revTPSS predicts that Cd4Zn2S3Se3 (space group P3m1) has an effective mass of electrons of 0.11 mₑ.
PBE+D3(BJ) gives BiSbSeTe$_2$ (space group Cm) (+1% biaxial strain in the (001) plane) (remark: doubtful: the gap is so narrow that the bands may be inverted) an effective mass of electrons of 0.10 mₑ.
DFT-PBE predicts that alpha-titanium (-2.4% biaxial strain in the (0001) plane) (remark: without LO-TO splitting) has an ω$_{max}$(Γ) of 194 1/cm.
WC gives InAlO$_3$ (space group R32) (remark: doubtful) a hole effective mass (harmonic mean over directions) of 1.817 mₑ.
DFT (LDA) predicts that InGaS$_2$ (space group R3m) (+2% biaxial strain in the (0001) plane, other dimensions held) has an effective mass of electrons of 0.12 mₑ.
DFT-PBE gives SiGe$_5$N$_8$ (space group I$\bar{4}$) a theoretical smallest valence-to-conduction band gap at the same k-point of 2.041 eV.
PET-OMAD-S+D3(BJ) (machine-learned potential) gives Ga$_4$NPAs$_2$ (space group Aem2) an E$_{form}$ of -0.30 eV per atom.
GFN1-xTB (tight binding) predicts that Sn7Si (space group P3m1) has a B$_0$ of 58 GPa.
DFT-PBE gives PbZnSe2 (space group P3m1) (at 2 GPa) an a-axis lattice constant of 4.068 Å, a c-axis length of 8.148 Å, a volumetric mass density of 6.122 g/cc, a mean distance to the closest neighbouring atom of 2.572 Å, a shortest Zn–neighbor distance in the first coordination shell of 2.451 Å and a distance from zinc to the furthest atom in its first coordination sphere of 2.555 Å.
DFT-PBEsol predicts that SbTe$_4$ (space group P4/mcc) (on the lattice of NbTe4) has a mean distance to the closest neighbouring atom of 2.908 Å and an average nearest-neighbor distance at the 8-coordinate Sb site of 3.182 Å.
HSEsol predicts that chalcopyrite AgGaSe2 (space group I-42d) has a theoretical E$_{gap}$ of 1.25 eV. Measurements on it find a band gap of 1.76 eV (powder, room-temperature reflectance).
DFT-HSE06 predicts that Sc2ReO5 (space group P4/n) (on the lattice of Y2ReO5) has a theoretical E$_{gap}$ of 2.02 eV.
r²SCAN+rVV10 gives trigonal Se (space group P3221) (-1% uniaxial strain along [0001]) (remark: doubtful: it relaxed to a cell whose proportions differ from the given one's by over 8%) an energy relative to the unstrained structure of 0.446 meV/atom and a stress along the uniaxial loading direction (positive for tension) of -0.608 GPa.
DFT-PBE predicts that TaGaAs (space group C2) (remark: doubtful: it includes the strain energy of another functional's geometry) has an E$_{form}$ of -0.22 eV per atom.
WC gives In$_2$GaAlN$_4$ (space group I$\bar{4}$) (+3% biaxial strain in the (001) plane) a theoretical smallest valence-to-conduction band gap at the same k-point of 0.709 eV.
WC gives KLaV$_2$O$_6$ (space group P4/mmm) (remark: doubtful) a near-E$_F$ spin polarization of 36.01 %.